Computed values

Crystal, Symmetry, Functional, Result, lab value
PtNi3Al4, Pm, MACE-MPA-0 (machine-learned potential), Hill shear modulus 60.67 GPa; Young's modulus E in the Hill approximation 161.4 GPa, -
SnPdAg2, F-43m, MACE-MPA-0 (machine-learned potential), Hill shear modulus 13.69 GPa; Young's modulus E in the Hill approximation 39.05 GPa; C11 89.21 GPa; C12 87.00 GPa; C44 40.49 GPa; Poisson's ratio νH in the Hill approximation 0.426, -
In3P2As, I-4m2, MACE-MPA-0+D3(BJ) (machine-learned potential), Hill shear modulus 25.84 GPa; Young's modulus E in the Hill approximation 68.83 GPa; C11 109.8 GPa; C12 36.59 GPa; C13 57.63 GPa; C33 90.06 GPa, -
zinc-blende indium antimonide, -, PET-MAD-S 1.6 (machine-learned potential), Hill shear modulus 21.38 GPa; Young's modulus E in the Hill approximation 55.28 GPa; C11 62.62 GPa; C12 35.39 GPa; C44 28.94 GPa; Poisson's ratio νH in the Hill approximation 0.293, "shear modulus 24.2 GPa (zincblende, isotropic polycrystal average), Young's modulus 61.9 GPa (zincblende, isotropic polycrystal average), C11 67.2 GPa (ZnS type, single crystal, adiabatic), C12 37.9 GPa, C44 31.32 GPa (single crystal, 0 K, ultrasonic pulses), Poisson's ratio 0.298 (isotropic average of measured elastic constants)"